Computed values

LDA predicts that ScCu2 (space group P6/mmm, #191) (on the lattice of ScZn2) has a mean density of states in a window of roughly ±0.2 eV centred on EF of 0.752 states/eV per atom and a ⟨vF⟩ of 4.209 10⁵ m/s.

MS-B86bl predicts that HfCo2Ag (space group P4/mmm) has a mean atomic volume of 14.0 Å3/atom.

HLE17 predicts that K2AuAs (space group Cmcm) (remark: doubtful) has a harmonic mean of the directional hole effective masses of 2.059 mₑ.

LDA predicts that CaAl2SnO6 (space group R3) (remark: doubtful) has a harmonic mean of the directional hole effective masses of 2.466 mₑ.

r2SCAN predicts that Ta4NbVN6 (space group P-6) has an enthalpy of formation of -1.31 eV/atom.

r²SCAN+D3(BJ) gives strontium trisulfide (space group P-421m, #113) a mean clamped-ion dielectric constant of 5.851 and a n∞ (orientational average) of 2.419.

r²SCAN+SOC gives RhPtAl2 (space group Pmmm, #47) a calculated E_gap of 0.00 eV.

AM05 gives Ti3InO (space group Cmmm, #65) a mean density of states in a window of roughly ±0.2 eV centred on EF of 0.721 states/eV per atom.

optB88-vdW gives Ag2ZnCd (space group I-4m2) a mean atomic volume of 18.2 Å3/atom.

r2SCAN predicts that Ca3Mg3N4 (space group C2, #5) has a me* of 0.20 mₑ.

PBEsol gives InCuSb2 (space group Cmmm, #65) a softest optical mode frequency at q = 0 (negative if unstable) of 45.93 1/cm.

WC predicts that α-NaFeO2-type SrHfN2 (+1% biaxial strain in the (0001) plane) has a calculated lowest direct band-gap energy E_dir of 0.847 eV.

PBEsol gives FeNi3S4 (space group P-43m) a bulk elastic modulus of 55 GPa.

SevenNet-l3i5 (machine-learned potential) gives CdSc2O4 (space group P-42m, #111) a C44 of 30.43 GPa and a Poisson's ratio νH in the Hill approximation of 0.354.

OFR2 predicts that Fe6ZnGe (space group P4/mmm, #123) (+0.8% biaxial strain in the (001) plane) has a total magnetic moment per atom of 1.77 μB per atom.

In experiments on unstrained Sr2TiO4 (I4/mmm), the electronic permittivity is 4.5 (powder, infrared reflectivity fit). PBEsol gives Ruddlesden-Popper Sr2TiO4 (space group I4/mmm) (+3.6% shear strain between [110] and [001]) a softest optical mode frequency at q = 0 (negative if unstable) of 112.6 1/cm, a mean clamped-ion dielectric constant of 5.033 and a n∞ (orientational average) of 2.244.

HSE06 gives TiAg5 (space group P-62m, #189) (on the lattice of ScAg5) a calculated E_gap of 0.00 eV.

HSE06 gives Pb3SnSTe3 (space group R3m, #160) (+1% uniaxial strain along [0001]) an a-axis length of 4.467 Å, a c-axis lattice parameter of 44.49 Å, a crystallographic density Dx of 7.484 g/cm³, an average nearest-neighbor distance of 3.095 Å, a shortest Te–X distance (X in the first shell) of 3.105 Å and a distance from Te to its farthest first-shell neighbor of 3.343 Å.

HSE06 gives ScCuCoGa (space group F-43m, #216) (remark: doubtful: a missing or small moment may come from starting with too little spin, or none; without LO-TO splitting) a highest-frequency Γ mode without LO–TO splitting of 275 1/cm.

PBEsol predicts that orthorhombic Ti3Sn has an enthalpy of formation of -0.36 eV/atom.

MS2 predicts that zinc-blende Si0.5Ge0.5 (+1.2% uniaxial strain along [001]) has a mean atomic volume of 21.5 Å3/atom.

rVV10 predicts that HfZrTiTe3S3 (space group P1) has a mean atomic volume of 26.7 Å3/atom.

LDA gives Zn4Pb2Se4TeS (space group Cm) (remark: doubtful: it includes the strain energy of another functional's geometry) an enthalpy of formation of -0.40 eV/atom.

rVV10 predicts that Co2Ni3Ag (space group P4/mmm, #123) (-0.75% biaxial strain in the (001) plane) has a calculated E_gap of 0.00 eV.

vdW-DF3-opt1 gives CoPb2 (space group I4/mcm, #140) a mean atomic volume of 20.5 Å3/atom.

Measurements on Zn2SiO4 (willemite, R-3) at ambient pressure find a band gap of 5.4 eV. r²SCAN+D3(BJ)-ATM predicts that zinc orthosilicate (space group I-42d, #122) (at 3 GPa) has a calculated E_gap of 3.54 eV.

r²SCAN+D3(BJ)-ATM gives Li2SrBr4 (space group C2/m) a calculated E_gap of 5.30 eV.

rVV10 predicts that ordered Ta0.5Nb0.5PtS3Se (space group Cm, #8) has a mean atomic volume of 20.4 Å3/atom.

LDA predicts that Ge3Te4 (space group R-3m, #166) has a mean atomic volume of 26.4 Å3/atom.

MS-PBEl gives PdIrGe (space group P4/nmm, #129) a mean density of states in a window of roughly ±0.2 eV centred on EF of 0.657 states/eV per atom.

MEAM (force field) predicts that γ′-TiCo3 (-1.2% biaxial strain in the (111) plane) (remark: without LO-TO splitting) has a highest-frequency Γ mode without LO–TO splitting of 291 1/cm.

PBEsol gives K2SeI4 (space group I4/mmm, #139) (remark: without LO-TO splitting) a highest-frequency Γ mode without LO–TO splitting of 156 1/cm.